RuSi4P4 (P1, No. 1) was studied in MACE-MPA-0 (machine-learned potential), where its lowest optical-branch frequency at the BZ center (negative for an imaginary mode) equals 157.8 cm^-1.
Within LDA, BaSr8As6 (R-3) is found to have a me* of 0.43 m_0.
Within GGA-PBEsol, sodium gold copper selenide (Na2AuCuSe2) (C2/m, No. 12) (remark: doubtful: two programs disagree under PBEsol) is found to have an orientationally averaged electronic relative permittivity εr,∞ of 8.458 and a polarization-averaged long-wavelength refractive index of 2.908.
InGa2P2As (I-4m2, No. 119) (at 1 GPa) was studied in HSE, where its computed bandgap energy equals 1.68 eV.
silver aluminum sulfide (AgAlS2) (P-4m2, No. 115) was studied in RPA@r2SCAN, where its enthalpy of formation equals -0.99 eV/atom.
Ca3Zn3BiP2H3 (R3) was studied in PBEsol+D3, where its mean atomic volume equals 16.6 Å3/atom.
Ag2Al2STeSe2 (C2, No. 5) was studied in TASK, where its me* equals 0.21 m_0.
MgCdIn (F-43m) was studied in HSE, where its density of states within about 0.4 eV of the Fermi energy equals 0.343 states/eV per atom and its maximum phonon frequency at Γ (simulation cell) equals 185.0 cm^-1.
intermetallic Cu5Ag (P2/m, No. 10) was studied in N12, where its mean atomic volume equals 12.6 Å3/atom.
intermetallic TiTaAu (P4/nmm, No. 129) was studied in GGA-PBEsol, where its C33 equals 248.2 GPa, its C44 equals 85.32 GPa, its free-carrier plasma energy averaged over all directions equals 4.544 eV, its intraband plasma frequency ωp (E ∥ ab) equals 4.967 eV, its unscreened plasma frequency along c equals 3.550 eV and its ρ0λ averaged over transport directions equals 9.516 10⁻¹⁶ Ω m².
Within PET-OMAD-S (machine-learned potential), potassium rubidium sulfide (KRbS) (P4_2/mmc, No. 131) is found to have an enthalpy of formation of -1.05 eV/atom.
Within HSE, sodium magnesium tin selenide (Na2MgSnSe4) (I-4, No. 82) (at 1 GPa) is found to have a computed Eg (direct) of 2.744 eV.
As measured, CuCNS (rhombohedral beta-CuCNS, R3m) has a smallest direct gap of 3.84 eV (film, UV-vis absorption). Within DD-RSH-CAM, β-CuCNS (R3m, No. 160) is found to have a computed Eg (direct) of 4.879 eV.
Within HSE, magnesium mercury sulfide (MgHg2S3) (Cc, No. 9) (+2.4% uniaxial strain along [010]) is found to have a longest Hg–X distance (X = first-shell neighbor) of 2.570 Å and a ⟨ε⊥⟩ of -0.845 %.
Within GGA-PBEsol, intermetallic WPt2Ni (Pmmm, No. 47) is found to have an enthalpy of formation of -0.25 eV/atom.
Within PBEsol+DMFT, iron cobalt germanide (Fe2Co3Ge) (P-3m1, No. 164) (-3% uniaxial strain along [0001], other dimensions held) is found to have a largest persistent d-electron local moment in the paramagnet of 2.532 μB and a maximum instantaneous local moment of a d shell of 2.745 μB.
Within vdW-DF-cx, hafnium palladium copper silicide (HfPdCuSi2) (I-4m2, No. 119) is found to have a bulk elastic modulus of 169 GPa.
When NaHF2 (R-3m) is measured, the volume is 11.98 Å³/atom (diffraction). Within AM05, NaHF2 (Pnnm) is found to have a mean atomic volume of 11.6 Å3/atom.
When YSi (orthorhombic Cmcm) is measured, a = 4.26, b = 10.53, c = 3.83 Å (300 K, powder XRD, on the paper's own axes). When unstrained YSi (Cmcm) is measured, the density is 4.515 g/cm³ (X-ray). Within r²SCAN, CrB-type YSi (Cmcm, No. 63) (+0.8% uniaxial strain along [100]) is found to have an a-axis length of 4.321 Å, a unit-cell edge length b of 10.55 Å, a length of lattice vector c of 3.829 Å, a ρ_calc of 4.452 g/cm3, an avg. NN distance rNN of 2.730 Å and a shortest center-to-vertex distance in the Si coordination polyhedron of 2.494 Å.
Within PET-OMAD-S (machine-learned potential), Cs2HgGeSe4 (I-42m, No. 121) is found to have a lowest optical-branch frequency at the BZ center (negative for an imaginary mode) of 34.84 cm^-1.
calcium manganese bromide (CaMnBr6) (C2, No. 5) was studied in rVV10, where its enthalpy of formation equals -1.40 eV/atom.
silver copper gallium fluoride (Ag2CuGaF6) (C2/m, No. 12) was studied in SevenNet-l3i5 (machine-learned potential), where its mean atomic volume equals 14.9 Å3/atom.
Within r2SCAN+SOC, Ti4W5 (P-3m1) is found to have a mean atomic volume of 16.0 Å3/atom.
Within HISS, Y2AsBi (P4/nmm, No. 129) is found to have a computed bandgap energy of 0.00 eV.